Computed values

r2SCAN-L gives Cd2Hg2BeS5 (Imm2, orthorhombic) an atomic volume of 23.3 Å^3/atom.

PET-OMat-S (machine-learned potential) predicts that MgGa2O4 (R3m) has an atomic volume of 10.7 Å^3/atom.

r2SCAN predicts that CuO (copper monoxide) (P42/mmc, tetragonal) (-2.4% uniaxial strain along [100]) has an atomic volume of 10.6 Å^3/atom. Experimentally, unstrained CuO (C2/c) has a volume of 10.11 Å³/atom (diffraction).

SOGGA11 predicts that Ni4Li2AsP3 (Amm2, orthorhombic) has an atomic volume of 13.9 Å^3/atom.

SevenNet-0 (machine-learned potential) predicts that zinc-blende strontium monoxide (F-43m, cubic) has an atomic volume of 22.4 Å^3/atom. When SrO (Fm-3m) is measured, the volume is 17.18 Å³/atom (diffraction).

PET-MAD-S 1.6 (machine-learned potential) predicts that LuNaPo2 (R-3m, rhombohedral) has an atomic volume of 32.3 Å^3/atom.

r2SCAN predicts that ZnCdTe2 (R3m, rhombohedral) has an atomic volume of 31.8 Å^3/atom.

AM05 predicts that BiOsBa2O6 (R-3, rhombohedral) (remark: not the ground state) has an atomic volume of 15.3 Å^3/atom.

TM gives GaB2P3 (P3m1, trigonal) (+0.8% biaxial strain in the (0001) plane) an atomic volume of 14.3 Å^3/atom.

PBEsol gives ZnZr2Mg2 (I4/mmm, tetragonal) an atomic volume of 20.1 Å^3/atom.

AM05 predicts that ScMgAl (Imma) has an atomic volume of 20.2 Å^3/atom.

PBEsol gives Ti2PdN (R3m) an atomic volume of 12.4 Å^3/atom.

r2SCAN+SOC predicts that KICl2 (potassium iododichloride) (P63/mmc, hexagonal) has an atomic volume of 41.7 Å^3/atom. As measured, KICl2 (P21/c) has a volume of 33.47 Å³/atom (diffraction).

LDA gives Sn2Mg (C2/m, monoclinic) an atomic volume of 24.3 Å^3/atom.

r2SCAN+rVV10 gives HfSi6C2Ge5 (R3m, rhombohedral) an atomic volume of 18.7 Å^3/atom.

TPSS gives TaBa2S2Se2 (I4/mmm, tetragonal) an atomic volume of 27.3 Å^3/atom.

SCAN+rVV10 gives MoB3 (molybdenum triboride) (R-3m, rhombohedral) an atomic volume of 9.1 Å^3/atom.

PBEsol predicts that Ga4ZnMgO8 (R3m, rhombohedral) has an atomic volume of 10.3 Å^3/atom.

r2SCAN gives TiTa2Mg (P4/mmm, tetragonal) an atomic volume of 18.3 Å^3/atom.

PET-OMat-S (machine-learned potential) predicts that CuSr2Ba2 (P4/mmm, tetragonal) has an atomic volume of 49.6 Å^3/atom.

optB88-vdW gives HgSe (mercury(II) selenide) (R3m, rhombohedral) an atomic volume of 30.6 Å^3/atom. Measurements on HgSe (F-43m) find a volume of 27.98 Å³/atom (diffraction).

SevenNet-0 (machine-learned potential) predicts that MgTi2CSn (P4/mmm, tetragonal) has an atomic volume of 15.8 Å^3/atom.

HSE06 predicts that Hg2Zn2Se3Te (P3m1, trigonal) has an atomic volume of 27.7 Å^3/atom.

PBEsol predicts that B2NP (P-4m2, tetragonal) (+1.2% biaxial strain in the (110) plane) has an atomic volume of 8.7 Å^3/atom.